LDA gives LiAsF6 (R-3) (-3% uniaxial strain along [11-20], other dimensions held) an E(ε) − E(0) of 2.291 meV per atom and a σ (uniaxial, tension positive) of -2.470 GPa. PBEsol predicts that Al₃PAs₂ (Imm2, #44) (-1% uniaxial strain along [010]) has a longest center-to-vertex distance in the P coordination polyhedron of 2.389 Å and an average Poisson strain of 0.260 %. PBEsol predicts that PVO₄ (Cmmm, #65) (+2.4% biaxial strain in the (001) plane) has a longest center-to-vertex distance in the O coordination polyhedron of 1.744 Å and a relative change in the (001) interplanar spacing of -1.496 %. PBE predicts that tin(IV) sulfide (Fd3̄m, #227) has an electron band mass of 0.44 m_e. MACE-MPA-0 (machine-learned potential) predicts that B2 RhAl has a VRH shear modulus G of 103.8 GPa, an E_VRH of 266.2 GPa, a single-crystal elastic constant C11 of 318.9 GPa, a single-crystal elastic constant C12 of 146.2 GPa, a single-crystal elastic constant C44 of 117.4 GPa and a Hill-averaged Poisson ratio of 0.282. PBEsol gives SrMgHfPbO6 (Pmm2) a density ρ of 6.779 g/cm^3, an average nearest-neighbor distance of 2.095 Å, a length of lattice vector a of 5.813 Å, a b-axis lattice constant of 5.880 Å, a c of 4.254 Å and an average nearest-neighbor distance at the 5-coordinate Pb site of 2.123 Å. PBE predicts that AuNa₃Cl₄ (I4/mmm, #139) (remark: doubtful: the gap is so narrow that the bands may be inverted) has an electron band mass of 0.47 m_e. LAK predicts that cubic perovskite BaMoO3 (Pm-3m) has an average DOS within approximately ±0.4 eV of the Fermi level of 0.394 states/eV per atom. PBEsol predicts that CdMg₅O₆ (C2/m, #12) (+1.5% biaxial strain in the (001) plane) has an electron band mass of 0.31 m_e. MS2 gives a sheet of ZrReSe4 (on the lattice of MoReSe4) a WF of 5.36 eV. GFN1-xTB (tight binding) gives GeSi₂N₄ (P2₁/m, #11) an atomic volume of 11.8 Å^3/atom. PBEsol predicts that ordered In₀.₅Ga₀.₅As (Pm, #6) has a length of lattice vector a of 9.900 Å, a b-axis lattice constant of 4.138 Å, a c of 9.924 Å, a density ρ of 5.470 g/cm^3, an average nearest-neighbor distance of 2.507 Å and an interaxial angle β in the conventional cell of 92.82 degrees. PBEsol gives Chevrel-phase Mo₆NdS₈ a formation energy of -1.03 eV atom⁻¹. CHGNet 0.3.0 (machine-learned potential) predicts that B2 iron monoaluminide (-1.2% biaxial strain in the (001) plane) (remark: without LO-TO splitting) has a top zone-centre optical mode of 253 cm⁻¹. PBEsol predicts that a sheet of SnPtS4 (+2% biaxial strain in its plane) has an E_vac − E_CBM of 5.01 eV. PET-OMat-S+D3(BJ) (machine-learned potential) predicts that InNaS₂ (R3̄m, #166) (-1.2% biaxial strain in the (0001) plane) has an atomic volume of 20.2 Å^3/atom. Experiment gives unstrained InNaS2 (R-3m) a volume of 20.76 Å³/atom (diffraction).